AlBe$_{4}$Cu (space group P6$_{3}$mc) by r2SCAN => magnetization M 0.00 μB/atom
Na$_{4}$SiO$_{4}$ (space group P$\bar{1}$) by PBE => enthalpy of formation -2.07 eV/atom; vs lab value: formation enthalpy = -2100 kJ/mol (298 K, Kubaschewski's thermochemical tables)
Li2BeH4 (space group P21/c) by r2SCAN => volume per atom 8.4 A^3/atom; vs lab value: volume = 8.76 Å³/atom (293 K, diffraction)
Rb$_{2}$GeS$_{3}$ (space group C2/m) by r²SCAN+rVV10 => calculated smallest direct band-gap energy E$_{g}$,dir 2.72 eV
MnKSb (space group P4/nmm) by PBE => volume per atom 29.3 A^3/atom; vs lab value: volume = 29.00 Å³/atom (diffraction)
Sr2Pd2Al (space group Fdd2) by r2SCAN => magnetization M 0.00 μB/atom
MoVCs$_{2}$F$_{6}$ (space group P$\bar{3}$m1) by r²SCAN+U (remark: the magnetic order is undecided) => magnetization M 0.50 μB/atom
AlGaAg$_{2}$Te$_{4}$ (space group I$\bar{4}$) by r2SCAN => enthalpy of formation -0.39 eV/atom